Computed values

[HSE06+BSE] tetragonal bismuthyl bromide: real part of the complex refractive index at 589 nm with excitonic effects = 2.738; vs experiment: BiOBr (layered BiOBr, P4/nmm): refractive index 2.2 (nanostructure, at 1550 nm, in the basal plane, spectral ellipsometry)
[HSE06+BSE] MgCaS₂ [P4/mmm, #123], (001) biaxial strain, ε_∥ = +3.6%, ε_⊥ = 0: real part of the complex refractive index at 589 nm with excitonic effects = 2.608